Simulation summary

- Pt5Cd (#65): PBEsol volume 15.5 Å³/atom
- Mn2ZnGa (#139): PBEsol volume 12.5 Å³/atom
- RbK4AuAs2 (#166): MACE-MPA-0 (machine-learned potential) volume 33.2 Å³/atom
- Sn3Mg2Se2Te3 (Immm), -1.5% biaxial strain in the (001) plane: PET-MAD-S 1.6 (machine-learned potential) volume 27.5 Å³/atom
- Ni2AgCu5 (C2/m), +1% uniaxial strain along [001]: EAM (force field) volume 12.5 Å³/atom
- Co5Cu3 (#166), (0001) biaxial strain, ε = +1.5%: PBEsol volume 11.0 Å³/atom
- Ni2MnFe (#25): MEAM (force field) volume 11.6 Å³/atom
- ZrIrCo4 (F-43m): PET-OMat-S (machine-learned potential) volume 13.0 Å³/atom
- Cu2NiAl2B2 (#65): SevenNet-l3i5 (machine-learned potential) volume 10.7 Å³/atom
- Cu2ZnSiS2Se2 (#42), 8 GPa: optPBE-vdW volume 18.6 Å³/atom
- hexaiododisilane (SiI3) (#148): PET-OMat-S+D3(BJ) (machine-learned potential) volume 40.6 Å³/atom; vs lab value: volume 40.90 Å³/atom (173 K, diffraction)
- ScIn2SiS2 (#15), 4 GPa: BEEF-vdW volume 21.4 Å³/atom
- Ta2NbC3 (#65): PET-OMat-S (machine-learned potential) volume 11.3 Å³/atom
- LaSc3S6 (#44): PBEsol volume 21.6 Å³/atom
- KAgCdS2 (#13): PET-OMAD-S (machine-learned potential) volume 25.6 Å³/atom
- Cd2GeSe4 (#5): PBEsol (remark: doubtful: it relaxed to a cell whose proportions differ from the given one's by over 8%) volume 25.9 Å³/atom
- Sc3Ru2Pt (#123): MACE-MPA-0 (machine-learned potential) volume 16.9 Å³/atom
- VAg8 (I4/mmm): PET-OMat-S (machine-learned potential) volume 17.7 Å³/atom
- In2GaAl2N5 (#119): PET-OMAD-S (machine-learned potential) volume 12.5 Å³/atom
- CrPt2 (#63): PBEsol volume 14.1 Å³/atom
- Al4Bi3Sb (#107): HSE06 (remark: doubtful: it relaxed to a cell whose proportions differ from the given one's by over 8%) volume 30.9 Å³/atom
- NbVRu4Zn2 (#123), +0.5% uniaxial deformation along [110]: PBEsol volume 13.8 Å³/atom
- Ag2LiSbSe4 (#121): PET-OMAD-S+D3(BJ) (machine-learned potential) volume 25.0 Å³/atom
- Zn6SSe2Te3 (#6), (001) biaxial strain, ε = -3%: Stillinger-Weber (force field) volume 24.2 Å³/atom
- C10H10Br6IN2P (#12), 3 GPa: r2SCAN+D4 volume 13.8 Å³/atom
- Sc2Ir3In2 (#160): r2SCAN volume 18.5 Å³/atom
- Ca3LaRh4Sn8 (#8): r2SCAN volume 22.6 Å³/atom
- strontium hafnium selenide (SrHfSe3) (#140): r2SCAN volume 26.8 Å³/atom
- MoCo2Cu (#139): HSE12s volume 11.4 Å³/atom
- C16H8F6O6S2 (P-1), at 0.5 GPa: r2SCAN+D3(BJ) volume 10.7 Å³/atom; vs lab value: C16H8F6O6S2 (P-1) at ambient pressure: volume 11.34 Å³/atom (100 K, diffraction)
- LiMoPO (#51), (100) biaxial strain, ε = +2.4%: PBEsol volume 14.6 Å³/atom
- VReSe3Te (#6): r2SCAN+D3(BJ) volume 21.4 Å³/atom